Simulation summary

cotunnite-type MgH2 / r2SCAN meta-GGA / formation enthalpy: -0.2 eV atom⁻¹; vs experiment: MgH2 (P42/mnm): formation enthalpy -76.1 kJ/mol, or -0.263 eV per atom
α′-NaV2O5 / HSE06 hybrid DFT / calculated band gap Eg: 1.6 eV; vs experiment: optical gap 0.9 eV (single crystal, 300 K, ellipsometry)